DFT (LDA) predicts that orthorhombic calcium stannate has an elastic constant C33 of 263 GPa, an elastic constant C44 of 74.0 GPa and an elastic constant C66 of 95.9 GPa.
DFT-PBE gives Ba₂CuTeO₆ in C2/m, monoclinic (remark: it relaxed far from the starting structure; the highest of several in any direction) a LO phonon at Γ of 638 cm⁻¹.
DFT-r2SCAN predicts that thiospinel CuRh₂S₄ has a cohesive energy of 4.36 eV per atom.
HSE06+D3 predicts that rock-salt rubidium fluoride has an isotropic shear modulus of 15.2 GPa, an isotropic Young's modulus of 39.4 GPa, an isotropic Poisson's ratio of 0.296, an elastic constant C11 of 70.6 GPa, an elastic constant C12 of 12.9 GPa and an elastic constant C13 of 12.9 GPa. In the lab, it shows a shear modulus of 13 GPa (rocksalt), a Young's modulus of 33.35 GPa (NaCl structure, polycrystal, 298 K, Voigt-Reuss-Hill average of single-crystal constants, from single-crystal elastic constants), a Poisson's ratio of 0.276 (298.15 K), a C11 of 57 GPa (rock salt, single crystal) and a C12 of 12.5 GPa (rock salt, single crystal).
DFT-PBEsol predicts that InBr in Cmcm (on the r2SCAN+rVV10 structure) (remark: on the structure from r²SCAN+rVV10, of the electrons alone, at long wavelengths) has a refractive index of 2.89 and a birefringence of 0.376.
rVV10 predicts that LuNiSi3 in Cmmm has a formation energy of -0.54 eV per atom.
HSEsol predicts that skutterudite CeRu₄Sb₁₂ has a calculated band gap of 0.00 eV. Experiment gives it an optical gap of 0.05 eV (filled skutterudite, optical).
HSE06+D3 gives spinel sodium tungstate a calculated band gap of 6.88 eV.
r²SCAN0 gives BaTe₄O₉ in C2/c, monoclinic a volume of 16.9 Å³ per atom. Experiment gives BaTe4O9 (C2/c) a volume of 16.88 Å³/atom (293 K, diffraction).
DFT-r2SCAN predicts that cubic BaF2 in Fm-3m has a calculated band gap of 7.40 eV. As measured, it has a band gap of 10.5 eV.
DFT-HSE06 gives Cs₂ZnGe₃Te₈ in P2₁2₁2₁, orthorhombic a calculated least direct gap of 1.33 eV. Measurements on it find a band gap of 1.07 eV (orthorhombic).
revPBE+D3 gives hexagonal chromium monohydride in P6₃/mmc, hexagonal an isotropic shear modulus of 184 GPa, an isotropic Young's modulus of 451 GPa, an isotropic Poisson's ratio of 0.226, an elastic constant C11 of 487 GPa, an elastic constant C12 of 178 GPa and an elastic constant C13 of 152 GPa.